DFT results

We ran MACE-MPA-0 (machine-learned potential) on trigonal PtSSe in P3̄m1 (P3̄m1 ordered phase, 12% dissimilar pairs) (remark: doubtful: it includes the strain energy of another functional's geometry) and found that its total energy with respect to the P3m1 configuration with 25% unlike-atom pairs is 6.747 meV atom⁻¹.
When In2GaAlO6 in R3 is calculated with DFT-PBE (remark: without LO-TO splitting), the highest Γ-point phonon frequency is 629 cm-1.
When monoclinic Pb₂SeSO₆ in Pm is calculated with SCAN, the mh* (harmonic average over directions) is 1.909 mₑ.
We ran DFT-PBE on rhombohedral Zr₂CN in R3̄m and found that its V/N is 13 Å³ per atom.
We ran DFT-PBEsol on a 2D slab of FeOCl and found that its spin polarization around the Fermi energy is -43.44 % and its maximum local spin moment is 3.407 μ_B.
When rutile SnO2 in P42/mnm (-2% uniaxial strain along [100]) is calculated with rigid-ion Morse (force field), the strain energy is 2.662 meV atom⁻¹ and the stress along the uniaxial loading direction (positive for tension) is -3.521 GPa.
We ran DFT-PBE on orthorhombic MnS₂ in Pnnm (under uniaxial strain of -0.75% in the [100] direction) and found that its magnetic moment per atom is 0.0 μB per atom.
Experiment gives CsI (Pm-3m) a static permittivity of 6.59. We ran DFT-PBEsol on CsCl-type CsI in Pm3̄m and found that its εs is 8.
We ran GFN1-xTB (tight binding) on trigonal Si₃C in P3m1 and found that its density of states N(E) averaged over approximately EF ± 0.2 eV is 0.047 states/eV per atom.
We ran DFT-PBEsol on monoclinic ordered HgS₀.₇₅Se₀.₂₅ in Pm and found that its E_form is -0.2 eV atom⁻¹.
We ran DFT (LDA) on Zr3NbO8 in Pmmm and found that its calculated bandgap energy is 0.0 eV.
When rhombohedral Sc₂Ga₂AlN₅ in R3m is calculated with DFT-PBEsol, the CBM effective mass is 0.48 mₑ.
Experiment gives unstrained CoB (Pnma) a volume of 7.86 Å³/atom (diffraction). We ran DFT-PBE on orthorhombic CoB in Cmcm (under uniaxial strain of +1.2% in the [100] direction) and found that its V/N is 8 Å³ per atom.
We ran DFT-PBEsol on orthorhombic Pb₂TiSnO₆ in Pmm2 (shear strain of +5.4% between the [010] and [001] directions) and found that its mean nearest-neighbour (NN) spacing is 2.038 angstrom, its shortest O–neighbor distance in the first coordination shell is 1.784 angstrom and its longest O–neighbour distance in the first coordination sphere is 2.140 angstrom.
When TiWO5 in Pmc21 (+1.5% shear strain between [001] and [010]) is calculated with DFT-PBE (remark: doubtful: the cell may not be fully relaxed), the mh* (harmonic average over directions) is 1.736 mₑ.
We ran rev-vdW-DF2 on trigonal ScGe₂SbTe₅ in P3m1 and found that its V/N is 29 Å³ per atom.
We ran rigid-ion Morse (force field) on rutile GeO2 in P42/mnm (+1% biaxial strain in the (100) plane) and found that its strain energy is 3.053 meV atom⁻¹ and its ⟨σ∥⟩ (tension positive) is 5.157 GPa.
When rhombohedral Ga₄InP₄As in R3m is calculated with PET-MAD-S 1.6 (machine-learned potential), the V/N is 22 Å³ per atom.
We ran r²SCAN+rVV10 on hexagonal HfSeTe in P6₃mc and found that its theoretical density is 7.562 g cm⁻³, its mean nearest-neighbour (NN) spacing is 2.754 angstrom, its cell parameter a is 3.773 angstrom, its unit cell dimension c is 13.71 angstrom and its average of the 6 shortest interatomic distances from the Hf site is 2.792 angstrom.
In the lab, CuInO2 (R-3m) shows a highest zone-centre phonon of 678 cm⁻¹ (3-layer polytype, powder, Raman). When delafossite CuInO₂ in R3̄m is calculated with DFT-PBEsol (remark: without LO-TO splitting), the highest Γ-point phonon frequency is 656 cm-1.
We ran DFT-PBE on tetragonal NbZrCN in P4/mmm (at p = 16 GPa) and found that its N(EF) is 0.326 states/eV per atom and its ⟨vF⟩ is 8.369 10⁵ m/s.
We ran DFT-PBE on Cd4Se3Te in P3m1 (-1.2% biaxial strain in the (0001) plane) and found that its strain perpendicular to the (0001) plane is 1.012 %.
In experiments on unstrained SiC (cubic, F-43m), the smallest direct gap is 6.0 eV (300 K). We ran GFN1-xTB (tight binding) on 24R-SiC (ε_biax = +2% in the (0001) plane) and found that its calculated lowest direct band-gap energy E_dir is 2.810 eV.
When monoclinic BiSbTe₃ in P2/m (under uniaxial strain of +2% in the [010] direction) is calculated with PBE+D3(BJ), the V/N is 33 Å³ per atom.
When InGaSb2 in P3m1 is calculated with DFT-PBE (remark: doubtful), the density of states N(E) averaged over approximately EF ± 0.2 eV is 0.025 states/eV per atom.
We ran SevenNet-l3i5+D3(BJ) (machine-learned potential) on monoclinic ordered Sn₀.₅Si₀.₅O₂ in P2 and found that its V/N is 14 Å³ per atom.
We ran DFT-PBE on a 2D slab of HfSTe (+2.25% in-plane biaxial strain) (remark: doubtful) and found that its ionization potential (IP) is 5.6 eV.
When rhombohedral Sc₂Se₂Te in R3m (-1.5% biaxial strain parallel to (0001), zero out-of-plane strain) is calculated with SCAN, the calculated bandgap energy is 0.2 eV.
When tetragonal HfZrSi₂O₈ in I4̄m2 (at p = 5 GPa) is calculated with DFT-PBEsol, the V/N is 11 Å³ per atom.
Experimentally, Pt (Fm-3m) has a bulk modulus of 276.4 GPa (300 K). We ran DFT (LDA) on face-centered cubic Pt and found that its incompressibility is 316 GPa.
We ran DFT-PBE on monoclinic HfMo₂IrO₈ in C2/m and found that its magnetic moment per atom is 0.2 μB per atom.
When trigonal NbW₂ReSe₈ in P3m1 is calculated with DFT (r2SCAN), the magnetic moment per atom is 0.0 μB per atom.